DFT (LDA) gives Hf<sub>3</sub>Cu<sub>4</sub>As<sub>2</sub> (P-62m, no. 189) a density of states N(E) averaged over approximately E<sub>F</sub> ± 0.2 eV of 0.367 states/eV per atom. SevenNet-l3i5 (machine-learned potential) gives YSbTeSe (R3m, no. 160) an elastic tensor component C<sub>11</sub> of 30.00 GPa, an elastic tensor component C<sub>12</sub> of 99.63 GPa, an elastic tensor component C<sub>13</sub> of 36.89 GPa, an elastic tensor component C<sub>33</sub> of 39.01 GPa and an elastic tensor component C<sub>44</sub> of -138.3 GPa. GFN1-xTB (tight binding) gives GaN (P6<sub>3</sub>/mmc, no. 194) (at 10 GPa) a bulk modulus of 141 GPa. Measurements on GaN (hexagonal, P63mc) at ambient pressure find a bulk modulus of 193 GPa (Voigt average of measured single-crystal stiffnesses). optB88-vdW gives TaN (P6<sub>3</sub>/mmc, no. 194) a cell volume per atom of 10.8 Å³ per atom. In the lab, it shows a volume of 9.89 Å³/atom (diffraction). r²SCAN+D3(BJ) predicts that AsCl<sub>5</sub> (P2<sub>1</sub>/c, no. 14) has a calculated band gap E<sub>g</sub> of 1.84 eV. HSE06@PBE gives a two-dimensional (2D) nanosheet of ordered Cd<sub>0.5</sub>Zn<sub>0.5</sub>F<sub>2</sub> (+3.6% uniaxial strain along a shortest lattice vector, other dimensions held) a calculated band gap E<sub>g</sub> of 6.23 eV. DFT-PBE gives Zr<sub>6</sub>FeTe<sub>2</sub> (P-62m, no. 189) (+3% biaxial strain in the (0001) plane) a cell volume per atom of 22.1 Å³ per atom. DFT (LDA) predicts that Ru<sub>2</sub>CoNiSi<sub>8</sub> (P2/m, no. 10) has a density of states N(E) averaged over approximately E<sub>F</sub> ± 0.4 eV of 0.368 states/eV per atom. GLLB-SC gives ordered In<sub>0.5</sub>Al<sub>0.5</sub>BN<sub>2</sub> (Pm, no. 6) (+3% biaxial strain in the (010) plane) an electron effective mass m* of 0.33 m₀. SevenNet-l3i5 (machine-learned potential) predicts that AsGaAl2N4 (P-42m) (remark: without LO-TO splitting) has a top zone-centre optical mode of 629 cm^-1. DFT-PBE predicts that ordered Mg<sub>0.5</sub>Zn<sub>0.5</sub>Te<sub>0.25</sub>Se<sub>0.75</sub> (Fmm2, no. 42) (+1.5% biaxial strain in the (001) plane) has an electron effective mass m* of 0.13 m₀. DFT-PBE predicts that ordered In<sub>1.5</sub>Ga<sub>0.5</sub>AsBi (R3m, no. 160) has a lowest q = 0 optical phonon frequency ν<sub>opt</sub> (minus sign if imaginary) of 23.78 cm^-1. DFT-r2SCAN predicts that ScPb<sub>2</sub>SbO<sub>6</sub> (P4/mmm, no. 123) (+3.6% biaxial strain in the (100) plane) has a calculated E<sub>g</sub>^dir of 2.496 eV. DFT-PBE predicts that ordered CaCd<sub>0.5</sub>Zn<sub>0.5</sub>Se<sub>2</sub> (P4/mmm, no. 123) has a bulk modulus of 53 GPa. DFT-r2SCAN gives ScTaO<sub>4</sub> (Cmc2<sub>1</sub>, no. 36) (at 10 GPa) (remark: doubtful) an electron effective mass m* of 1.86 m₀. PBE+D3(BJ) gives ordered GaTe<sub>0.5</sub>Se<sub>0.5</sub> (P-6m2, no. 187) (-1.6% uniaxial strain along [1-100]) a lattice parameter a of 3.890 Å, a lattice parameter c of 16.32 Å, a density ρ of 5.320 g/cm³, a mean NN distance of 2.505 Å, a minimum first-shell coordination distance d<sub>min</sub> of Te of 2.630 Å and a maximum distance from Te to its first-shell neighbors of 2.637 Å. rev-vdW-DF2 gives WMo<sub>2</sub>SnTe<sub>8</sub> (Pm, no. 6) (at 4 GPa) a density of states N(E) averaged over approximately E<sub>F</sub> ± 0.4 eV of 0.487 states/eV per atom. PET-MAD-S 1.6 (machine-learned potential) predicts that HgBaBi (P-6m2, no. 187) has a cell volume per atom of 36.2 Å³ per atom. GFN1-xTB (tight binding) predicts that Co<sub>2</sub>PtNiSi<sub>4</sub> (Pm, no. 6) (at 1.5 GPa) (remark: doubtful: it relaxed to a cell whose proportions differ from the given one's by over 8%) has a cell volume per atom of 13.3 Å³ per atom. GW (G₀W₀@PBE) predicts that GeSi2O6 (C2) has a calculated band gap E<sub>g</sub> of 7.83 eV. DFT-PBEsol predicts that Ga<sub>2</sub>Al<sub>5</sub>As<sub>7</sub> (C2, no. 5) (+1.5% biaxial strain in the (100) plane) (remark: doubtful) has an electron effective mass m* of 0.34 m₀. DFT-PBEsol predicts that ordered Sc<sub>0.6</sub>In<sub>0.2</sub>Al<sub>0.2</sub>N (I4mm, no. 107) (+2% biaxial strain in the (110) plane) has a (110) out-of-plane strain of -1.219 %. PET-OMat-S (machine-learned potential) predicts that TiPtAl<sub>2</sub> (Pmc2<sub>1</sub>, no. 26) has a lowest q = 0 optical phonon frequency ν<sub>opt</sub> (minus sign if imaginary) of 16.13 cm^-1. LAK predicts that ordered Hf<sub>0.25</sub>Zr<sub>0.5</sub>Ti<sub>0.25</sub>O<sub>2</sub> (C222, no. 21) (+3% biaxial strain in the (001) plane) (remark: doubtful) has an electron effective mass m* of 1.11 m₀.